Calculated properties

Compound  Space group  System  Theory  Result  experiment
La₂Zn₁₇  R-3m  -  DFT (r2SCAN)  formation energy -0.30 eV per atom  formation enthalpy = -473 kJ/mol (give or take 0.036, at 298 K, by solution calorimetry in tin)
Hf₂Os₄SnSi  P4/mmm  -  DFT (r2SCAN)  theoretical least direct gap 0.80 eV  -
beta-PbO2  P42/mnm  -  DFT (r2SCAN)  formation energy -0.96 eV per atom  formation enthalpy = -277 kJ/mol (tetragonal)
Ti₂TaNbC₄  I-4m2  Cu at infinite dilution  DFT-PBEsol  heat of solution of Cu 2.86 eV; heat of solution of Cu at saturation 2.86 eV; change of volume by one atom of Cu 8.6 Å³; excess of the heat at saturation over that from the element 0.00 eV  -